- Al2AgRu3Ti2 (I-4m2, no. 119): GGA-PBEsol formation energy -0.58 eV/atom
- InAuSc2 (P4/mmm, no. 123): PET-MAD-S 1.6 (machine-learned potential) bulk modulus 76 GPa
- magnesium molybdate (I41/amd, no. 141): GGA-PBEsol computed band gap 3.70 eV; vs expt.: MgMoO4 (C2/m): band gap = 4.97 eV (single crystal, optical absorption edge)
- V2LuErO8 (I-4, no. 82): PET-OMat-S (machine-learned potential) bulk modulus 149 GPa
- Zn4SSe2Te (I-42m, no. 121), uniaxially strained by -1% along [001]: LDA volume 22.2 Å³/atom
- Nb2HfN (P4/nmm, no. 129), under biaxial strain of +2% in the (001) plane: r²SCAN volume 15.4 Å³/atom
- ThCr2Si2-type Ir2GdSi2, under biaxial strain of -1% in the (001) plane: GGA-PBEsol density of states within about 0.4 eV of the Fermi level 0.360 states/eV per atom, highest zone-centre vibration of the computed cell 483.2 cm⁻¹, largest spin moment on one atom 7.024 μB, energy relative to the unstrained cell 4.233 meV/atom, mean in-plane stress, positive in tension -4.147 GPa
- Lu6WO12 (R-3): r²SCAN volume 12.8 Å³/atom
- Cr2ZrSiC4 (P3m1, no. 156), with the lattice vectors of TiCr2SiC4: GGA-PBEsol (remark: doubtful: the average over energy may be far from the value at the Fermi level itself, and can even change the other way) density of states within about 0.2 eV of the Fermi level 0.497 states/eV per atom
- lanthanum scandate (P-6m2, no. 187): GGA-PBEsol computed band gap 1.47 eV; vs expt.: LaScO3 (Pnma): band gap = 6.0 eV (onset of optical conductivity)
- W2TaZrSi2 (Fmm2, no. 42): AM05 (remark: doubtful: it includes the strain energy of another functional's geometry) formation energy -0.44 eV/atom
- PtYLaGe (Amm2, no. 38): PET-MAD-S 1.6 (machine-learned potential) lowest optical phonon at the zone centre (negative if imaginary) 59.10 cm⁻¹
- CdMgSTe (R3m, no. 160): r²SCAN (remark: without LO-TO splitting) highest zone-center phonon frequency 268 cm-1
- SnBeGe2P4 (I-4, no. 82): GGA-PBEsol lowest optical phonon at the zone centre (negative if imaginary) 62.21 cm⁻¹
- V3Ba2O9 (P21, no. 4), uniaxially strained by +1.5% along [001]: HSEsol largest spin moment on one atom 0.772 μB
- Mo6B3C (Amm2): r²SCAN lattice constant a 3.132 Å, lattice constant b 8.428 Å, lattice constant c 8.505 Å, density 9.173 g/cm³, mean distance to the nearest neighbour 2.186 Å
- Al2Co2Si (P-3m1, no. 164): GGA-PBEsol density of states within about 0.2 eV of the Fermi level 0.609 states/eV per atom, shear modulus (Hill average) 100.8 GPa, Young's modulus (Hill average) 253.1 GPa, elastic constant C11 303.2 GPa, elastic constant C12 136.1 GPa, elastic constant C13 90.66 GPa
- CdRuBaH6 (Cm, no. 8): PET-OMAD-S+D3(BJ) (machine-learned potential) formation energy -0.31 eV/atom
- tetragonal barium metaplumbate, under biaxial strain of -1% in the (100) plane: optPBE-vdW energy relative to the unstrained cell 2.060 meV/atom, mean in-plane stress, positive in tension -1.837 GPa
- GeSi3 (P2/m, no. 10), under biaxial strain of -0.5% in the (010) plane: GFN1-xTB (tight binding) energy relative to the unstrained cell 0.576 meV/atom, mean in-plane stress, positive in tension -0.818 GPa
- BiInY6O2 (Fm-3m, no. 225): r²SCAN lattice constant a 9.573 Å, density 6.733 g/cm³, mean distance to the nearest neighbour 2.591 Å, shortest distance from In to its first shell of neighbours 3.384 Å, longest distance from In to its first shell of neighbours 3.384 Å
- Mg3SeO2 (Cmc21): HSE (remark: doubtful: it includes the strain energy of another functional's geometry) energy of mixing from MgSe and MgO in the P63mc structure 44.59 meV/atom
- BaSrBiTaO6 (R3): r²SCAN formation energy -2.76 eV/atom
- Fe2Ir2CaSrSi4 (C222, no. 21): optB86b-vdW (remark: doubtful: it includes the strain energy of another functional's geometry) formation energy -0.67 eV/atom